At the DFT-r2SCAN level, ordered In0.5Ga0.5Se0.5Te0.5 in Ima2 (ε_biax = -1.2% in the (001) plane) shows a cell length a of 6.862 Å, a cell length b of 7.896 Å, a unit-cell edge length c of 8.516 Å, a density of 5.630 g/cm^3, a nearest-neighbor distance averaged over all atoms of 2.814 Å and a shortest Te nearest-neighbour distance of 2.826 Å.

At the DFT-PBE level, GeBiSbTe4 in P2 (ε_biax = -1.2% in the (001) plane) shows a cell length a of 7.320 Å, a cell length b of 9.054 Å, a unit-cell edge length c of 7.475 Å, a density of 6.478 g/cm^3, a nearest-neighbor distance averaged over all atoms of 2.886 Å and a shortest Bi nearest-neighbour distance of 2.969 Å.

According to DFT-PBEsol, TiSi2O6 in C222 (ε_biax = +1.5% in the (001) plane) has a cell length a of 5.233 Å, a cell length b of 9.575 Å, a unit-cell edge length c of 5.714 Å, a density of 2.320 g/cm^3, a nearest-neighbor distance averaged over all atoms of 1.647 Å and a shortest Ti nearest-neighbour distance of 1.805 Å.

According to DFT-PBEsol, Li4PCl in R-3m (ε_biax = -3% in the (0001) plane) has a cell length a of 4.058 Å, a unit-cell edge length c of 21.32 Å, a density of 1.543 g/cm^3, a nearest-neighbor distance averaged over all atoms of 2.406 Å, a shortest Cl nearest-neighbour distance of 2.638 Å and a longest center-to-vertex distance in the Cl coordination polyhedron of 2.638 Å.

In experiments on CuMnO2 (C2/m), a = 5.592, b = 2.883, c = 5.892 Å (on the paper's own axes) and the density is 5.3 g/cm³ (crednerite). At the DFT-PBEsol level, the copper manganese oxide CuMnO2 in C2/m (remark: not the ground state) shows a cell length a of 5.534 Å, a cell length b of 2.879 Å, a unit-cell edge length c of 5.847 Å, a density of 5.521 g/cm^3, a nearest-neighbor distance averaged over all atoms of 1.849 Å and a β (conventional cell) of 103.6 deg.

At the DFT-PBE level, Mn3O2F4 in Pmn2_1 shows a cell length a of 9.646 Å, a cell length b of 4.735 Å, a unit-cell edge length c of 4.668 Å, a density of 4.249 g/cm^3 and a nearest-neighbor distance averaged over all atoms of 1.976 Å.

At the DFT-PBEsol level, AuCu3Sn4 intermetallic in P2/m (-1.5% uniaxial deformation along [100]) shows a cell length a of 5.059 Å, a cell length b of 4.199 Å, a unit-cell edge length c of 7.253 Å, a density of 9.295 g/cm^3, a nearest-neighbor distance averaged over all atoms of 2.597 Å and a shortest Au nearest-neighbour distance of 2.529 Å.

According to DFT-PBEsol, the hafnium tantalum nickel silicide Hf2TaNi2Si3 in Cm (ε_biax = -0.8% in the (001) plane) has a cell length a of 9.507 Å, a cell length b of 3.749 Å, a unit-cell edge length c of 12.80 Å, a density of 10.77 g/cm^3, a nearest-neighbor distance averaged over all atoms of 2.401 Å and a shortest Ta nearest-neighbour distance of 2.624 Å.

According to DFT-PBE, ScAlN2 in P4/mmm (+1% biaxial strain in the (001) plane) has a cell length a of 3.093 Å, a unit-cell edge length c of 4.321 Å, a density of 4.014 g/cm^3, a nearest-neighbor distance averaged over all atoms of 2.161 Å, a shortest Sc nearest-neighbour distance of 2.161 Å and a longest center-to-vertex distance in the Sc coordination polyhedron of 2.187 Å.

At the PBE+D3(BJ) level, PbYPI2 in P-6m2 shows a cell length a of 4.496 Å, a unit-cell edge length c of 11.87 Å, a density of 4.643 g/cm^3, a nearest-neighbor distance averaged over all atoms of 3.020 Å, a shortest Y nearest-neighbour distance of 2.596 Å and a longest center-to-vertex distance in the Y coordination polyhedron of 2.596 Å.

According to DFT-PBE, the gold indium oxide AuInO3 in C2/c (ε_biax = -3% in the (010) plane) has a cell length a of 3.981 Å, a cell length b of 11.07 Å, a unit-cell edge length c of 6.479 Å, a density of 8.774 g/cm^3, a shortest In nearest-neighbour distance of 2.155 Å and a longest center-to-vertex distance in the In coordination polyhedron of 2.344 Å.

According to DFT-r2SCAN, ordered In0.5Ga0.5AlSe3 in Cm (ε_biax = -1.2% in the (001) plane) has a cell length a of 16.62 Å, a cell length b of 3.758 Å, a unit-cell edge length c of 10.70 Å, a density of 4.261 g/cm^3, a nearest-neighbor distance averaged over all atoms of 2.421 Å and a shortest Se nearest-neighbour distance of 2.339 Å.

According to DFT-PBEsol, the scandium titanium nitride Sc3TiN4 in Pm-3m has a cell length a of 4.392 Å, a density of 4.681 g/cm^3, a nearest-neighbor distance averaged over all atoms of 2.196 Å, a shortest Sc nearest-neighbour distance of 2.196 Å and a longest center-to-vertex distance in the Sc coordination polyhedron of 2.196 Å.

At the DFT-PBE level, ordered TlCl0.5Br0.5 in P4/mmm shows a cell length a of 3.975 Å, a unit-cell edge length c of 7.946 Å, a density of 6.931 g/cm^3 and a nearest-neighbor distance averaged over all atoms of 3.422 Å.

In experiments on CuF2 (P21/c), a = 3.294, b = 4.568, c = 5.358 Å (4.2 K, neutron powder diffraction, on the paper's own axes). In experiments on unstrained CuF2 (P21/c), the density is 4.85 g/cm³. At the DFT-PBE level, monoclinic CuF2 in P2_1/c (-1.5% uniaxial deformation along [001]) (remark: not the ground state) shows a cell length a of 3.359 Å, a cell length b of 4.644 Å, a unit-cell edge length c of 5.328 Å, a density of 4.684 g/cm^3, a nearest-neighbor distance averaged over all atoms of 1.944 Å and a shortest F nearest-neighbour distance of 1.944 Å.

According to DFT-PBE, PtSr2TeO6 in I4/m (6 GPa) has a cell length a of 5.675 Å, a unit-cell edge length c of 8.293 Å, a density of 7.386 g/cm^3, a nearest-neighbor distance averaged over all atoms of 2.160 Å, a shortest Sr nearest-neighbour distance of 2.583 Å and a longest center-to-vertex distance in the Sr coordination polyhedron of 2.837 Å.